Simulation summary

Crystal & Symmetry & System & measured & Functional & Remark & Result \\
\hline
BeCd3Te4 & P-43m & - & - & MACE-MPA-0+D3(BJ) (machine-learned potential) & - & highest zone-centre vibration of the computed cell 425.0 cm⁻¹ \\
Ba2CaGeTe4 & P2/m & - & - & MVS & - & calculated smallest direct gap 2.267 eV \\
AlN & P42/mnm & - & AlN (P63mc): volume = 10.43 Å³/atom (diffraction) & DFT (LDA) & - & volume 11 Å³/atom \\
Ca₃GeF₂ & Cmcm, orthorhombic & - & - & PBE0 & - & bulk modulus 45 GPa \\
Ba₂Zn₂SiPb & P6̄m2, hexagonal & - & - & mBEEF & - & density of states within about 0.2 eV of the Fermi level 0.278 states/eV per atom \\
inverse Heusler Mn2RuSn & F-43m & -1.5% biaxial strain in the (111) plane & - & DFT-r2SCAN & without LO-TO splitting & highest zone-center phonon 253 cm-1 \\
ordered Mo₀.₅W₀.₅GeSi & C2/m, monoclinic & - & - & PET-MAD-S 1.6 (machine-learned potential) & - & lowest optical phonon at the zone centre (negative if imaginary) 146.3 cm⁻¹ \\
FePd2Cu & P4/mmm & +0.75% uniaxial strain along [001] & - & DFT-PBEsol & - & density of states within about 0.2 eV of the Fermi level 0.670 states/eV per atom; mean Fermi velocity 4.514 10⁵ m/s; spin polarisation near the Fermi level -49.19 %; largest spin moment on one atom 3.002 μB; energy relative to the unstrained cell 0.147 meV/atom; uniaxial stress, positive in tension 0.688 GPa \\